formula	space group	system	theory	remark	result	experiment
Sr2CaRuO6	P21/c	-	GGA-PBE	-	mass per unit volume 4.91 g/cm3; E_hull (compound itself excluded from the hull) -36 meV/atom; atomization energy per atom 5.25 eV per atom; DOS(EF) 0.58 per eV per atom	-
ordered Zr0.75Ti0.25O2	I-42m	-	HSE	-	calculated band gap Eg 5.13 eV	-
half-Heusler MgAgAs	-	-	HSE	-	calculated band gap Eg 0.14 eV	-
LiNbO2	P63/mmc	-	the RPA on the volume (on PBEsol's orbitals)	-	equilibrium volume V0 within the random phase approximation (RPA) 9.54 Å3/atom	volume = 9.66 Å³/atom (diffraction)
Pb2CdO2Cl2	C2/m	-	HSE	-	calculated band gap Eg 3.59 eV	-
CoMnFe4O8	F-43m	transition: Curie	r2SCAN+U fit to orders	-	MFA Curie temperature from a fit to different magnetic orderings 608 K	-
MnOF	Pnma	-	GGA-PBE	-	highest magnetic moment on any atom 2.97 μ_B; magnetization 0.00 T; energy advantage of parallel spin alignment over the best alternative arrangement -81 meV per magnetic atom	-
Ti5V2B12	Immm	-	r²SCAN	-	mass per unit volume 4.78 g/cm3; E_hull (compound itself excluded from the hull) 14 meV/atom; atomization energy per atom 6.69 eV per atom; DOS(EF) 0.14 per eV per atom	-
Na2ZnS2	Ibam	element: Na, temperature: 600, vacancies: 2	PET-MAD, by classical dynamics	-	base-10 logarithm of the sodium ion conductivity (or its upper limit) at 600 K with 2% vacancies on the sodium sublattice from molecular dynamics using a universal machine-learning potential -0.77 S/cm; Na diffusion activation energy Ea (2% of Na sites vacant, MD with a universal MLIP) 0.20 eV	-
K3Cr4F12	Im-3m	-	r²SCAN	-	total magnetic moment per atom 0.79 μB/atom	-
Ba5Sb3Cl	P63/mcm	-	GGA-PBE	-	atomic volume 39.0 Å3/atom	-
Pd6In5	P3m1	-	r²SCAN	-	mass per unit volume 10.15 g/cm3; atomization energy per atom 3.84 eV per atom; DOS(EF) 0.411 per eV per atom	-
CsCuThSe3	Cmcm	-	GGA-PBE	-	mass per unit volume 5.83 g/cm3; atomization energy per atom 4.43 eV per atom	-
MgAg2Sn	Pmma	-	GGA-PBE	-	shear elastic modulus 19 GPa; Young's modulus of elasticity 52 GPa	-
CuFe2O4	C2/c	-	r2SCAN+rVV10	-	mass per unit volume 5.50 g/cm3; E_hull (compound itself excluded from the hull) 30 meV/atom; atomization energy per atom 5.06 eV per atom	CuFe2O4 (tetragonal spinel, I41/amd): density = 5.389 g/cm³ (powder, 298 K, X-ray diffraction)
GdInO3	P63cm	-	r²SCAN	the magnetic order is undecided	total magnetic moment per atom 0.47 μB/atom	-
Bi2OCl2F2	P21/m	-	r2SCAN+rVV10	-	mass per unit volume 7.25 g/cm3; atomization energy per atom 3.62 eV per atom	-
HfSiS	P4/nmm	-	r²SCAN	-	shear elastic modulus 99 GPa; Young's modulus of elasticity 240 GPa	-
Ti2Ta3Si3	P63/mcm	-	r²SCAN	-	total magnetic moment per atom 0.10 μB/atom	-
YPtAl	P213	-	r²SCAN	-	atomic volume 22.1 Å3/atom	-
MnHg2Tl2	C2/m	-	r²SCAN	-	mass per unit volume 11.56 g/cm3; E_hull (compound itself excluded from the hull) 104 meV/atom; atomization energy per atom 1.58 eV per atom; DOS(EF) 0.42 per eV per atom	-
RhOF	Pmn21	-	r²SCAN	-	mass per unit volume 6.86 g/cm3; E_hull (compound itself excluded from the hull) 14 meV/atom; atomization energy per atom 4.34 eV per atom	-
ordered CaTe0.5Se0.5	P4/nmm	-	HSE	-	calculated band gap Eg 2.41 eV	-
PdO2	Pnnm	-	GGA-PBE	-	atomic volume 10.8 Å3/atom	-
Li3MoBr6	P-62m	-	r2SCAN+D4	-	highest magnetic moment on any atom 1.87 μ_B; magnetization 0.00 T	-
Ti4GeSiC2	P-6m2	-	r²SCAN	-	total magnetic moment per atom 0.00 μB/atom	-
Sr(SeCN)2	C2/c	-	r2SCAN+rVV10	-	atomic volume 20.2 Å3/atom	-
LuCCl	C2/m	-	r2SCAN+rVV10	-	mass per unit volume 6.70 g/cm3; E_hull (compound itself excluded from the hull) 91 meV/atom; atomization energy per atom 6.01 eV per atom; DOS(EF) 0.21 per eV per atom	-
Cs3AgO2	C2/c	-	r²SCAN	-	total magnetic moment per atom 0.00 μB/atom	-
NaFe4ScO8	R3m	-	r²SCAN	-	atomic volume 11.3 Å3/atom	-
KSc2InS4	P2/m	-	r2SCAN+rVV10	-	total magnetic moment per atom 0.00 μB/atom	-
Li2VRhAs2	P-4m2	double counting: fixed, kelvin: 600	PBEsol+DMFT at 600 K with a fixed double counting	-	spectral weight on magnetic ions normalised to the total at the poorer edge of the DMFT energy gap, assigned 0 if there is no gap or a broad band sets it 0.0 %	-